DFT results

## Cd3S2Se (Cm)
HSE06 results
calculated smallest direct gap: 1.853 eV

## WTeS, atomically thin sheet
HSE06 results
calculated smallest direct gap: 1.989 eV

## ScGaN2 (P3m1)
AM05 results
calculated smallest direct gap: 2.351 eV

## ordered In0.4Ga0.2Al0.4N (Cm)
HSE06@PBE results
calculated smallest direct gap: 2.152 eV

## MgSeO4 (Cmcm), +1.5% biaxial strain in the (001) plane
HSE06@PBE results
calculated smallest direct gap: 4.920 eV

## CaTiO3 (P4mm), on the lattice of PbTiO3
HSE06 results
calculated smallest direct gap: 4.489 eV
lab value: unstrained CaTiO3 (orthorhombic perovskite, Pnma): smallest direct gap = 3.5 eV (Gamma-Gamma, approximate)

## NiPS3 (C2/m), +1% uniaxial strain along [100], other dimensions held
PBE+D3(BJ) results
calculated smallest direct gap: 0.714 eV
lab value: NiPS3 (C2/m): optical gap = 1.8 eV (roughly, the onset of absorption above weak d–d peaks, between 10 and 400 K, by spectroscopic ellipsometry, on a single crystal)

## GaAl5As6 (Pm)
r2SCAN+rVV10 results
calculated smallest direct gap: 1.736 eV

## TlGaS2 (P3m1)
HSE06@PBE results
calculated smallest direct gap: 1.123 eV
lab value: TlGaS2 (monoclinic, C2/c): smallest direct gap = 2.62 eV (single crystal, low temperature, exciton peak plus estimated exciton binding energy, exciton absorption)

## antipolar orthorhombic HfO2, -0.8% biaxial strain in the (001) plane
HSE06@PBE results
calculated smallest direct gap: 5.865 eV
lab value: unstrained HfO2 (monoclinic, P21/c): smallest direct gap = 5.61 eV (powder, 300 K, diffuse reflectance)

## SiO2 (P6222), +0.75% shear strain between [1-100] and [11-20]
HSE06@PBE results
calculated smallest direct gap: 7.683 eV
lab value: unstrained SiO2 (P42/mnm): optical gap = 8.75 eV (single crystal, 290 K, optical absorption threshold)

## ordered Sc0.5Ga0.5BN2 (P-42m), -0.8% uniaxial strain along [110]
SCAN results
calculated smallest direct gap: 2.938 eV